Task: estimate the PBEsol0 result for zinc blende aluminium arsenide (under 4 GPa pressure).
Answer: calculated minimum direct band gap 3.628 eV
As measured, AlAs (zincblende, F-43m) at ambient pressure has a smallest direct gap of 3.1 eV (low temperature).

Task: estimate the GLLB-SC result for GeN$_{8}$Si$_{5}$ [R$\bar{3}$m, rhombohedral] (+2.4% isotropic strain within the (0001) plane).
Answer: calculated band gap E$_{g}$ 3.70 eV

Q: What does revTPSS give for RhZr [Pm$\bar{3}$m, cubic]?
A: The formation energy is -0.73 eV/atom.

Q: What does r2SCAN meta-GGA give for HgZnS2 [P63mc] (at 4.5 GPa)?
A: The volume per atom is 21.3 Å^3/atom.

Q: What does DFT-LDA give for CCrTaV [P$\bar{3}$m1, trigonal] (under 3 GPa pressure)?
A: The calculated band gap E$_{g}$ is 0.00 eV.

Q: What does DFT (PBEsol) give for B2 YZn?
A: The lattice parameter along the a axis is 3.520 angstrom, the density ρ is 5.875 g/cm3, the ⟨d$_{NN}$⟩ is 3.048 angstrom, the shortest Zn–neighbor distance in the first coordination shell is 3.048 angstrom and the distance from zinc to the furthest atom in its first coordination sphere is 3.048 angstrom.
Experimentally, it has a = 3.577 Å (CsCl type, 298 K).

Q: What does PET-OMat-S (machine-learned potential) give for AsFe$_{4}$Sb [P4mm, tetragonal] (remark: without LO-TO splitting)?
A: The top zone-centre optical mode is 252 cm⁻¹.

Q: What does PBE+D4 give for an atomically thin sheet of indium(II) telluride?
A: The electron affinity (EA) is 4.04 eV.

Q: What does MACE-MPA-0 (machine-learned potential) give for Cu2GaInO4 [P-3m1]?
A: The volume per atom is 12.9 Å^3/atom.

Q: What does MACE-MPA-0 (machine-learned potential) give for InPbSr [Pnma, orthorhombic]?
A: The formation energy is -0.41 eV/atom.

Task: estimate the DFT (PBEsol) result for LiPt$_{3}$ [Pm$\bar{3}$m, cubic].
Answer: volume per atom 14.0 Å^3/atom

Q: What does PET-OMat-S (machine-learned potential) give for Cd5S2Se2Te [R3m]?
A: The elastic stiffness coefficient c$_{44}$ is 13.57 GPa.

Q: What does r2SCAN meta-GGA give for TiW2NbC4 [Pmm2] (under 5 GPa pressure)?
A: The volume per atom is 10.7 Å^3/atom.

Task: estimate the DFT (PBEsol) result for Pb2ZrTiO6 [R3m].
Answer: lattice parameter along the a axis 5.707 angstrom, c-axis length 14.17 angstrom, density ρ 8.097 g/cm3, ⟨d$_{NN}$⟩ 2.057 angstrom, shortest O–neighbor distance in the first coordination shell 1.892 angstrom and distance from oxygen to the furthest atom in its first coordination sphere 2.061 angstrom

Q: What does DFT (PBE) give for an atomically thin sheet of BrClHf$_{2}$N$_{2}$ (remark: doubtful)?
A: The ionization potential is 6.35 eV.

Task: estimate the DFT (PBE) result for Bi1 Ge1 Sb1 Te4 [C2/m].
Answer: shortest Bi–neighbor distance in the first coordination shell 3.094 angstrom and distance from bismuth to the furthest atom in its first coordination sphere 3.385 angstrom

Q: What does SCAN give for O$_{3}$PbTa [Pm$\bar{3}$m, cubic]?
A: The volume per atom is 13.2 Å^3/atom.

Task: estimate the MACE-MPA-0 (machine-learned potential) result for AuCuSn8 [C222] (-1% uniaxial strain along [100]).
Answer: volume per atom 25.4 Å^3/atom

Task: estimate the DFT (PBE) result for an atomically thin sheet of I$_{2}$NiO$_{8}$.
Answer: electron affinity (EA) 6.86 eV

Task: estimate the rigid-ion Morse (force field) result for antifluorite lithia (+1% isotropic strain within the (111) plane).
Answer: lowest optical phonon frequency at Γ (imaginary shown as negative) 469.8 cm⁻¹

Task: estimate the DFT (PBEsol) result for ferrous selenide [Fm$\bar{3}$m, cubic] (under 3 GPa pressure).
Answer: total magnetic moment per atom 1.38 μ_B/atom

Q: What does GFN1-xTB (tight binding) give for an atomically thin sheet of carbon (uniaxially strained in-plane by +2%, normal to a shortest lattice vector)?
A: The lowest optical phonon frequency at Γ (imaginary shown as negative) is 775.4 cm⁻¹.

Q: What does PW91 give for NaMnO2 [P-1]?
A: The largest local magnetic moment (spin contribution) is 3.490 μ_B.
In the lab, it shows an ordered moment of 2.92 μB (for Mn, neutron powder diffraction).

Q: What does PET-OMat-S (machine-learned potential) give for Pb$_{3}$SSe$_{2}$SnTe [Fmm2, orthorhombic]?
A: The volume per atom is 30.3 Å^3/atom.